DFT results

Compound  Symmetry  System  Theory  Remark  Result  measured
magnesium indium sulfide  P-42m  -  TM  -  enthalpy of formation -0.87 eV atom⁻¹  -
CuAu-ordered AIS  -  -  HSEsol  -  average volume per atom 23.8 Å3/atom  AgInS2 (R-3m): volume 19.76 Å³/atom (diffraction)
Cs2AgIrCl6  Fm-3m  -  vdW-DF-cx  -  enthalpy of formation -1.52 eV atom⁻¹  -
ordered Ga0.5Al0.5As0.5Sb0.5  P3m1  -  DFT-PBEsol  -  K0 61 GPa  -
InYTe2  R3m  -  DFT (LDA)  doubtful: it includes the strain energy of another functional's geometry  enthalpy of formation -0.90 eV atom⁻¹  -
ordered Ge0.5Sn0.5  Pmma  with the lattice vectors of SiSn  sX-LDA  -  theoretical Eg 0.00 eV  -
CdGeN2  R3m  -  DFT (LDA)  doubtful: it includes the strain energy of another functional's geometry  enthalpy of formation -0.06 eV atom⁻¹  -
TiTa4  R-3m  biaxial ε∥ = -1.2%, (0001) plane  EAM (force field)  -  lowest Γ-point phonon frequency excluding acoustic modes (imaginary reported as negative) 105.6 cm^-1  -
WVTe4  P-6m2  -  PBEsol+SOC  -  largest local magnetic moment (spin contribution) 0.901 Bohr magnetons; magnitude of the largest atomic orbital magnetic moment 0.003 Bohr magnetons  -
LaLuP2  P4/mmm  -  DFT-HSE06  -  K0 82 GPa  -
HfRhPtZn  I-4m2  -  DFT-PBEsol  -  electronic DOS in a window of about ±0.2 eV centered on the Fermi energy 0.285 states/eV per atom; Fermi-surface average of vF 7.370 10⁵ m/s; isotropic shear modulus μ (Hill approximation) 75.42 GPa; VRH-averaged elastic modulus E 201.6 GPa; elastic stiffness c11 255.9 GPa; elastic stiffness c12 171.0 GPa  -
silver aluminium telluride  Pmn2_1  -  PET-OMat-S (machine-learned potential)  -  isotropic shear modulus μ (Hill approximation) 12.94 GPa; VRH-averaged elastic modulus E 34.84 GPa; Voigt-Reuss-Hill Poisson ratio ν_VRH 0.346; polycrystalline longitudinal sound velocity 3.290 km s⁻¹; transverse sound velocity vt of the polycrystalline aggregate 1.596 km s⁻¹; Debye temperature from elastic constants 168.4 K  -